DFT results

Mn2Co5Pt (P4mm) was studied in PET-OMat-S (machine-learned potential), where its elastic constant C44 equals 116.4 GPa, its Poisson's ratio (Hill average) equals 0.320, its longitudinal speed of sound in a polycrystal equals 4.963 km/s, its transverse speed of sound in a polycrystal equals 2.556 km/s and its elastic Debye temperature equals 370.6 K. CoAu7 (I4/mmm) was studied in SevenNet-0 (machine-learned potential) (remark: doubtful), where its volume equals 17.4 Å³ per atom. Within HSE06, delafossite ScCuO2 (R-3m) (+3% biaxial strain in the (11-20) plane) is found to have a volume of 13.4 Å³ per atom. In the lab, unstrained ScCuO2 (R-3m) shows a volume of 12.75 Å³/atom (diffraction). ordered In0.5Ga0.5N (P-3m1) (at the lattice parameters of InAlN2) was studied in HISS, where its mean electron effective mass equals 0.18 electron masses. Within r²SCAN, Zr4Co3NiSi4 (Pm) (sheared by +1.5% between the [010] and [001] axes) is found to have a mean distance to the nearest neighbour of 2.447 Å, a shortest distance from Ni to its first shell of neighbours of 2.325 Å and a longest distance from Ni to its first shell of neighbours of 2.533 Å. Within LDA (VWN), magnesium thioaluminate (R-3m) is found to have a calculated smallest direct gap of 1.965 eV. In experiments on MgAl2S4 (Pnma), the optical gap is 4.33 eV (at 13 K, by optical absorption, on a single crystal). VAl8 (I4/mmm) was studied in PBEsol+SOC, where its net magnetic moment equals 0.10 μB per atom. Within r²SCAN+D3(BJ), Hf2TiTe6 (C2/m) ((100) plane strained biaxially by +2%) is found to have a longest distance from Ti to its first shell of neighbours of 2.809 Å and a strain normal to the (100) plane of -2.225 %. CaZnSiGeN4 (I-4) ((001) plane strained biaxially by -1%) was studied in r²SCAN50, where its calculated band gap equals 6.67 eV. FeCoPb (P63/mmc) was studied in PET-OMat-S (machine-learned potential), where its elastic constant C11 equals 87.35 GPa, its elastic constant C12 equals 176.7 GPa, its elastic constant C13 equals 40.30 GPa, its elastic constant C33 equals 200.3 GPa and its elastic constant C44 equals 13.42 GPa. Rh2CoGe (I4/mmm) was studied in PBEsol, where its formation energy equals -0.26 eV per atom. BiRuF6 (R-3) was studied in LDA (remark: doubtful: it includes the strain energy of another functional's geometry), where its formation energy equals -2.11 eV per atom. Cs3RhF6 (C2/m) was studied in HSE06, where its shortest distance from Rh to another atom equals 1.987 Å. Within BEEF-vdW, Pt10SnPb (Pmmm) is found to have a formation energy of -0.12 eV per atom. Within r²SCAN, C14H18Br2At2N2 (P-1) (-0.75% uniaxial strain along [100]) is found to have a hole mass (harmonic mean over directions) of 4.420 m_e. CH4N2Te (Pnma) was studied in HSE06+D3, where its volume equals 14.1 Å³ per atom. AsSb (P63/mmc) was studied in HSE12s, where its density of states within about 0.2 eV of the Fermi level equals 0.402 states/eV per atom and its mean Fermi velocity equals 10.34 10⁵ m/s. Within HSE06, Ir2PtPd (P4/mmm) is found to have a bulk modulus of 304 GPa. Fe4Ni2GaSn (P-4m2) was studied in SevenNet-l3i5 (machine-learned potential) (remark: doubtful: it relaxed to a cell whose proportions differ from the given one's by over 8%), where its shear modulus (Hill average) equals 37.38 GPa, its Young's modulus (Hill average) equals 103.7 GPa, its elastic constant C11 equals 209.4 GPa, its elastic constant C12 equals 96.54 GPa, its elastic constant C13 equals 149.0 GPa and its elastic constant C33 equals 167.7 GPa. Mo2Ir3Co3 (P-6m2) was studied in PET-OMat-S (machine-learned potential), where its shear modulus (Hill average) equals 144.9 GPa, its Young's modulus (Hill average) equals 369.2 GPa, its elastic constant C11 equals 485.8 GPa, its elastic constant C12 equals 177.4 GPa, its elastic constant C13 equals 157.3 GPa and its elastic constant C33 equals 491.2 GPa. Within PBEsol, Sc4CSeS2 (Cmme) is found to have a bulk modulus of 107 GPa. Tl3GaAlSb5 (Imm2) was studied in OFR2, where its density of states within about 0.2 eV of the Fermi level equals 0.055 states/eV per atom. Sc2Cu (I4/mmm) was studied in AM05, where its calculated band gap equals 0.00 eV. barium titanium trisulfide (Pm-3m) was studied in PBEsol, where its volume equals 21.5 Å³ per atom. Experiment gives BaTiS3 (P63/mmc) a volume of 22.92 Å³/atom (diffraction).